Pb2Hg2SSe3 (Pm, No. 6) by PET-OMat-S (machine-learned potential) → volume 30.2 Å³/atom
intermetallic AgCu2Sn (Pm, No. 6), [001] axis strained uniaxially by +1.2% by DFT (PBE) (remark: doubtful) → energy relative to the unstrained cell 0.152 meV/atom
InGaNAs (R3m, No. 160), [11-20] axis strained uniaxially by -1.5% by DFT (PBEsol) → density of states within about 0.2 eV of the Fermi level 0.316 states/eV per atom, energy relative to the unstrained cell 0.926 meV/atom, uniaxial stress, positive in tension -0.896 GPa
Ti2NbC2N (I4mm, No. 107), [100] axis strained uniaxially by -4.5% by PET-OMAD-S (machine-learned potential) → volume 9.9 Å³/atom
intermetallic LiCo2Sn (Fm-3m, No. 225) by DFT (PBEsol) (remark: doubtful: the average over energy may be far from the value at the Fermi level itself, and can even change the other way) → density of states within about 0.2 eV of the Fermi level 0.769 states/eV per atom
intermetallic Ta2RuFe (P4/mmm, No. 123) by MACE-MPA-0 (machine-learned potential) → bulk modulus 229 GPa
lithium cadmium manganese oxide Li2CdMn3O8 (R-3m, No. 166), +3% equibiaxial strain in (11-20) by DFT (PBE) → strain normal to the (11-20) plane -1.306 %
paraelectric LiTaO3 by DFT (PBE) → calculated band gap 3.26 eV; vs observed: LiTaO3 (R3c): band gap = 4.6 eV
intermetallic YScPb (I4/mmm, No. 139) by DFT-LDA → density of states within about 0.2 eV of the Fermi level 1.390 states/eV per atom
copper chromium oxide CuCrO2 (R-3m, No. 166) by WC (remark: not the ground state) → volume 10.7 Å³/atom; vs observed: volume = 10.91 Å³/atom (diffraction)
barium strontium manganese fluoride Ba2Sr2Mn3F14 (P-62m, No. 189) by r2SCAN meta-GGA → net magnetic moment 0.24 μB/atom
NaLiTaNbO6 (R3) by revPBE → volume 12.2 Å³/atom
indium gallium selenide InGaSe2 (P4/mmm, No. 123) by MACE-MPA-0 (machine-learned potential) → shear modulus (Hill average) 22.34 GPa, Young's modulus (Hill average) 58.12 GPa, elastic constant C11 74.88 GPa, elastic constant C12 41.44 GPa, elastic constant C13 27.22 GPa, elastic constant C33 96.77 GPa
WNbS2Se2 (P3m1, No. 156) by GFN1-xTB (tight binding) → volume 17.6 Å³/atom
Cd2I3Cl (R-3m), +0.8% biaxial strain in the (0001) plane by vdW-DF-cx (remark: doubtful) → hole mass (harmonic mean over directions) 0.726 m_e
silver chromium selenide AgCrSe2 (R3m, No. 160), +0.5% equibiaxial strain in (0001) by CHGNet 0.3.0 (machine-learned potential) (remark: without LO-TO splitting) → highest zone-center phonon frequency 210 cm-1; vs observed: unstrained AgCrSe2 (R3m): highest zone-centre phonon = 263.7 cm⁻¹ (single crystal, in the basal plane, 14 K, infrared reflectivity)
cubic BAs (F-43m), +1.12% shear strain between [001] and [110] by DFT (PBEsol) → static dielectric constant 10.0
ZnSiO3 (C2/m), -2.25% uniaxial strain along [010] by GW (G0W0 from PBE) → calculated band gap 5.08 eV
Al4PAs3 (R3m, No. 160), with the lattice vectors of Ga4PAs3 by DFT (PBE) → lowest optical phonon at the zone centre (negative if imaginary) 61.20 cm⁻¹
tin platinum sulfide SnPtS4 (P3m1, No. 156), [11-20] axis strained uniaxially by -0.8% by PBE+D3(BJ) → mean transverse strain 0.258 %
Ta2NbWRu4 (P4mm) by BLYP (remark: doubtful: it includes the strain energy of another functional's geometry) → formation energy -0.14 eV/atom
MoReS2Se2 (P-6m2, No. 187), [1-100] axis strained uniaxially by +0.5% by PBE+D3(BJ) → mean transverse strain -0.113 %
Nb2Se3 (P21/m), -1.5% biaxial strain in the (001) plane, other dimensions held by r2SCAN meta-GGA → density of states within about 0.2 eV of the Fermi level 0.448 states/eV per atom, energy relative to the unstrained cell 5.577 meV/atom, mean in-plane stress, positive in tension -2.718 GPa
intermetallic FeCoPt2 (Fm-3m, No. 225) by EAM (force field) (remark: not the ground state) → volume 12.4 Å³/atom